PBEsol+DMFT gives TiWInC in #187 a largest lasting moment of a d shell in the paramagnet of 0.051 μB, a largest instantaneous moment of a d shell of 1.568 μB and a mass enhancement of the quasiparticles of 1.053.
r²SCAN+D3(BJ) gives YGa3N4 in I-42m a lowest optical phonon at the zone centre (negative if imaginary) of 177.7 cm⁻¹, a mean electronic relative permittivity of 6.035, a long-wavelength refractive index (mean over directions) of 2.457 and a birefringence (extraordinary less ordinary index) of -0.006.
mBJ gives InAlO3 in #161 a mean electron mass of 0.37 m_e.
DFT (LDA) gives SiGe in #187 a volume of 20.6 Å³/atom.
DFT-r2SCAN gives α-GeTe in R3m (+1% uniaxial strain along [1-100]) a volume of 28.1 Å³/atom. Experimentally, unstrained GeTe (Fm-3m) has a volume of 27.27 Å³/atom (diffraction).
DFT-r2SCAN predicts that Cu4AlSn in #216 has an energy of formation of 0.00 eV/atom.
PET-MAD-S 1.6 (machine-learned potential) gives LiNaGeF6 in #149 (remark: without LO-TO splitting) a top optical phonon of 603 cm-1.
DFT-r2SCAN predicts that Sc2As in P-62m has an energy of formation of -1.10 eV/atom.
DFT-r2SCAN gives SbAsO4 in #88 a mean electron mass of 0.56 m_e.
HSEsol predicts that Bi3Sb2S in P-3m1 has a calculated band gap of 0.00 eV.
PBE0 predicts that GaBiS3 in #11 has a calculated band gap of 2.47 eV.
PET-MAD-S 1.6 (machine-learned potential) predicts that PtZn3 in #194 has a volume of 14.0 Å³/atom.
r²SCAN+D4 predicts that Lu2TeSeH2 in #187 (1 + 1 superlattice) has a mean electronic relative permittivity of 9.204 and a long-wavelength refractive index (mean over directions) of 3.034.
DFT-PBEsol gives NbNiAl in #216 a lowest optical phonon at the zone centre (negative if imaginary) of 265.7 cm⁻¹.
LAK gives Cu3Ag3Al2 in #189 a calculated band gap of 0.00 eV.
DFT-PBEsol predicts that CaAg3Ga2 in Cmmm has a phonon-limited resistivity at 300 K of 16.2 μΩ cm.